| Compound | Space group | Theory | Remark | Result | expt. |
|---|---|---|---|---|---|
| AuRhS2 | R-3m | DFT (r2SCAN) | - | average ε∞ 12.38; polarization-averaged long-wavelength refractive index 3.519 | - |
| manganese niobium oxide (MnNb2O6) | C2/m, #12 | PBEsol+U | - | directionally averaged hole effective mass (harmonic mean) 1.101 m_0; largest single-site spin moment (m_max) 4.653 μB | - |
| nickel gallium arsenide (NiGaAs) | F-43m, #216 | MACE-MPA-0 (machine-learned potential) | - | atomic volume 16.0 Å3/atom | - |
| W2TaSi2C5 | P3m1 | SevenNet-l3i5 (machine-learned potential) | without LO-TO splitting | highest phonon wavenumber at q = 0 (without LO–TO splitting) 850 cm^-1 | - |
| CuAuAg4 intermetallic | C2/m, #12 | hybrid DFT (HSE06) | - | enthalpy of formation 0.01 eV atom⁻¹ | - |
| lanthanum molybdenum nitride (LaMoN3) | Pmc2_1, #26 | SevenNet-l3i5 (machine-learned potential) | - | enthalpy of formation -0.92 eV atom⁻¹ | - |
| scandium palladium phosphide (ScPdP) | F-43m, #216 | PET-OMat-S (machine-learned potential) | - | bulk modulus K 108 GPa | - |
| PdB | P4/nmm | DFT-PBEsol | - | atomic volume 10.9 Å3/atom | - |
| Zr2TaNb5O12 | P1 | DSH | - | calculated energy gap 2.29 eV | - |
| CoAsS | P213 | DFT-PBEsol | - | atomic volume 13.8 Å3/atom | CoAsS (Pca21): volume 14.51 Å³/atom (diffraction) |
| CaFe2As2 | P-3m1 | DFT (r2SCAN) | not the ground state | atomic volume 19.3 Å3/atom | - |
| HfTi3S3Se5 | P3m1, #156 | DFT (LDA) | - | DOS within ~0.4 eV of EF 0.330 states/eV per atom | - |
| iron cobalt germanide (FeCo4Ge3) | P4/mmm, #123 | PET-OMat-S (machine-learned potential) | - | atomic volume 12.3 Å3/atom | - |
| La4Ni2Zn2BC | I4/mmm, #139 | DFT-PBEsol | - | atomic volume 21.0 Å3/atom | - |
| Ti2ZnIn intermetallic | P4/mmm, #123 | hybrid DFT (HSE06) | - | DOS within ~0.2 eV of EF 0.647 states/eV per atom; average band velocity magnitude at EF 4.076 10⁵ m/s; modulus of rigidity (Hill average) 57.37 GPa; polycrystalline Young's modulus (Hill) 146.6 GPa; elastic stiffness constant C11 160.9 GPa; elastic stiffness constant C12 74.59 GPa | - |
| zirconium gallium carbide (Zr2GaC) | R3m, #160 | DFT (r2SCAN) | - | enthalpy of formation -0.83 eV atom⁻¹ | - |